Simulation summary

- cubic Ba₂SnTiO₆ (Fm3̄m), [001] axis strained uniaxially by -1%: MACE-MPA-0 (machine-learned potential) E_strained − E_unstrained 0.935 meV per atom, σ (uniaxial, tension positive) -2.210 GPa
- ferroelectric orthorhombic HfO₂, [010] axis strained uniaxially by -2.4%: vdW-DF mean atomic volume 11.6 Å3/atom [experiment: unstrained HfO2 (P21/c): volume = 11.53 Å³/atom (diffraction)]